Calculated properties

[DFT (r2SCAN)] monoclinic Sc₃Mg₄S₈ (C2/m): stiffness coefficient c46 = -0.1 GPa
[DFT (r2SCAN)] Y3AgSiSe7 (P63): avg. Bader charge (Ag) = 0.12 e, avg. Bader charge (Y) = 1.98 e, avg. Bader charge (Si) = 2.22 e, avg. Bader charge (Se) = -1.19 e
[DFT (r2SCAN)] hexagonal BiIn₁₅ (P6̄m2): total DOS at the Fermi energy calculated with SOC = 0.47 per eV per atom
[DFT (r2SCAN)] orthorhombic Pt₃PdBa₄ (Pmm2): average QTAIM atomic volume of Ba = 27.6 Å^3, average QTAIM atomic volume of Pd = 30.3 Å^3, average QTAIM atomic volume of Pt = 32.6 Å^3
[DFT (r2SCAN)] phase II cesium nitrate: average QTAIM atomic volume of Cs = 35.1 Å^3, average QTAIM atomic volume of N = 5.4 Å^3, average QTAIM atomic volume of O = 15.8 Å^3
[DFT (r2SCAN)] orthorhombic Pd₆TiMg₅ (Cmmm): electric field gradient (EFG) Vzz at titanium nuclei = 1.17 ×10²¹ V/m², (Vxx − Vyy)/Vzz at the Ti site = 0.31, absolute value of the nuclear quadrupole coupling constant of titanium = 6.99 MHz, highest pure quadrupole resonance frequency of titanium = 1.48 MHz
[DFT (r2SCAN)] monoclinic Sn₂AuAg (P2₁/m): real dielectric function ε1(633 nm) = -19, imaginary part of the dielectric function at 633 nm = 25
[DFT (r2SCAN)] tetragonal CuMoHf₂ (P4/mmm): volume per atom = 18 Å³ per atom
[r2SCAN+U] triclinic NiMn₃Cr₂P₆O₂₄ (P1): VBM offset between the two spin channels = 0.75 eV, fully spin-polarised energy range at the bottom of the conduction band = 0.61 eV
[DFT (r2SCAN)] tetragonal PtPd₄MnP (P4/mmm): volume per atom = 15 Å³ per atom
[r2SCAN+U] rhombohedral UPrO₄ (R3̄m) (remark: 4f levels left out): theoretical minimum direct band gap = 1.56 eV, theoretical band gap including spin-orbit coupling = 1.17 eV
[DFT (r2SCAN)] tetragonal AgPd₃Y₂Si₄ (P4̄m2): plasma frequency = 5.26 eV, Fermi-surface rms average of vF = 7.65 ×10⁵ m/s, figure of merit ρ0λ = 13.8 ×10⁻¹⁶ Ω m², smallest intraband plasma frequency = 4.26 eV, largest principal value of ωp = 5.69 eV, best-axis ρλ = 11.7 ×10⁻¹⁶ Ω m²
[DFT (r2SCAN)] tetragonal Cs₈Fr (I4/mmm): Cs–Cs nearest-neighbor distance = 5.42 Å, shortest Fr–Cs distance = 5.42 Å
[DFT (r2SCAN)] Sc6Fe2Bi (Immm): absolute value of the spin moment μS at the Sc site (SOC included) = 0.25 μB, absolute value of the spin moment μS at the Fe site (SOC included) = 2.00 μB, total spin magnetic moment with spin-orbit coupling = 1.27 μB per formula unit
[DFT (r2SCAN)] Y3Al4Ge2 (C2/m): imaginary part of the interband dielectric function at 3 eV = 14, imaginary part of the interband dielectric function at 5 eV = 8.0
[DFT (r2SCAN)] AgTa2F11 (Ibam): volume per atom = 15 Å³ per atom
[r2SCAN+rVV10] Er4OsBr4 (C2/c) (remark: 4f levels left out): theoretical electronic band gap = 0.9 eV
[DFT (r2SCAN)] orthorhombic Al₄IrNiY₂ (Amm2): occupation n_4d per Y atom = 2.1, centre of gravity of the occupied Y 4d states with respect to the Fermi energy = -2.31 eV, occupation n_3d per Ni atom = 8.9, centre of gravity of the occupied Ni 3d states with respect to the Fermi energy = -2.05 eV, occupation n_5d per Ir atom = 8.2, centre of gravity of the occupied Ir 5d states with respect to the Fermi energy = -3.08 eV
[DFT (r2SCAN)] orthorhombic Zn₄PtIrLa₂ (Amm2): avg. Bader charge (La) = 1.47 e, avg. Bader charge (Ir) = -1.44 e, avg. Bader charge (Pt) = -1.40 e, avg. Bader charge (Zn) = -0.03 e
[DFT (r2SCAN)] tetragonal Ga₄Pt₃PdCa₂ (P4̄m2): 3d-projected local density of states at the Fermi level per eV per calcium atom = 0.40, 4d-projected local density of states at the Fermi level per eV per palladium atom = 0.29, 5d-projected local density of states at the Fermi level per eV per platinum atom = 0.28, 4s-projected local density of states at the Fermi level per eV per gallium atom = 0.066, 4p-projected local density of states at the Fermi level per eV per gallium atom = 0.51
[DFT (r2SCAN)] monoclinic InZn₂Y₈ (C2/m): stiffness coefficient c46 = 4.9 GPa
[r2SCAN + SOC] monoclinic La₂GeS₅ (P2₁/c): energy separation of the spin-split valence bands = 0.00 meV, valence-band spin-splitting strength αv = 0.00 eV Å, SOC-induced conduction-band spin splitting = 0.00 meV, conduction band spin splitting parameter αc = 0.00 eV Å
[DFT (r2SCAN)] cubic Ni₆Mo₆C (Fd3̄m) (remark: metallic, and in good metals electrons carry most of the heat): bulk modulus divided by modulus of rigidity = 2.16, longitudinal sound velocity vL = 6.81 km/s, vt = 3.64 km/s, average acoustic velocity = 4.07 km/s, θD = 526 K, minimal lattice thermal conductivity (k_min) = 1.5 W/mK; vs experimental value: Debye temperature 504 K (calorimetric, T^3 term of low-temperature specific heat)
[DFT (r2SCAN)] Ca3YIn4 (P4/mmm): shortest Y–In distance = 3.26 Å, shortest Ca–In distance = 3.31 Å